First-principles data

* D019 Ni₃In: HSE06 (remark: doubtful) formation energy -0.13 eV/atom; vs experimental value: formation enthalpy = -46.93 kJ/mol (298.15 K, experimental value quoted from Schmid)